At the r²SCAN level, 1T-palladium ditelluride shows a √⟨v_F²⟩ of 7.94 10⁵ m/s and an average plasma frequency parallel to the layers calculated with r2SCAN of 5.89 eV.
According to r²SCAN+rVV10, the bismuth niobium selenide BiNbSe₂ (space group P6̄m2, No. 187) has a calculated density of 8.34 g/cc, a ΔE vs. competing phases of 97 meV per atom, a cohesive energy Ec of 4.34 eV/atom and an electronic density of states at the Fermi level N(EF) of 0.46 per eV per atom.
At the r²SCAN level, the indium tantalum oxide InTaO₃ (space group R3̄, No. 148) shows a formation energy per atom of -2.43 eV/atom.
According to r²SCAN, the cesium sodium silver telluride CsNaAg₂Te₂ (space group I4/mcm, No. 140) has a calculated density of 4.90 g/cc, a ΔE vs. competing phases of 63 meV per atom and a cohesive energy Ec of 2.67 eV/atom.
At the r²SCAN+D4 level, BiCeIO₆ (space group Pca2₁, No. 29) shows a calculated band-gap energy of 1.69 eV.
At the GW (G₀W₀@r²SCAN) level, PtSSi (space group R3, No. 146) shows a calculated band-gap energy of 2.05 eV.
According to r²SCAN+rVV10, the strontium magnesium arsenide SrMg₅As₄ (space group P3̄m1, No. 164) has a total magnetic moment per atom of 0.00 μ_B/atom.
At the r²SCAN, averaged at 300 K level, ClInSeSn (space group Cmcm, No. 63) shows an average effective mass of holes of 0.19 m_e.
At the r²SCAN level, ClHZr (space group R3̄m, No. 166) shows a formation energy per atom of -1.24 eV/atom.
At the HSE level, FHMg (space group Cmmm, No. 65) shows a calculated minimum direct energy gap of 5.48 eV, a calculated density of 2.31 g/cc and a ΔE vs. competing phases of 27 meV per atom.
According to r²SCAN+rVV10, Cl₃Cs₂F₃Pt (space group R3m, No. 160) has a formation energy per atom of -1.97 eV/atom.
At the r²SCAN level, TcP2 (space group Pnnm) shows a total magnetic moment per atom of 0.00 μ_B/atom.
At the r²SCAN level, strontium tellurite (SrTeO₃) (space group Cc, No. 9) (non-spin-polarized) shows a volume of 17.1 A^3/atom. Experiment gives SrTeO3 (C2) a volume of 17.89 Å³/atom (295 K, diffraction).
At the r²SCAN level, CASN (CaAlSiN₃) (space group Cc, No. 9) shows a maximum electromechanical coupling coefficient k_t² of 1.3 %, a highest longitudinal piezoelectric charge constant of 3.1 pC/N, a piezoelectric coefficient e33 along the direction of its maximum of 0.59 C/m2, a maximum e31,f of 0.87 C/m2, a piezoelectric voltage coefficient g33 along the direction of its maximum of 31.6 mV m/N and a maximum energy harvesting figure of merit e31,f²/ε of 8.0 GPa.
According to isotropic Eliashberg theory in PBEsol, intermetallic Ac₂RhTl₄In₄ (space group P4/mmm, No. 123) has an isotropic Eliashberg Tc of 0.1 K.
At the r²SCAN+rVV10, from the Fermi surface level, the barium gold germanide BaAuGe (space group P6₃/mmc, No. 194) shows a direction-averaged plasma frequency of 4.38 eV.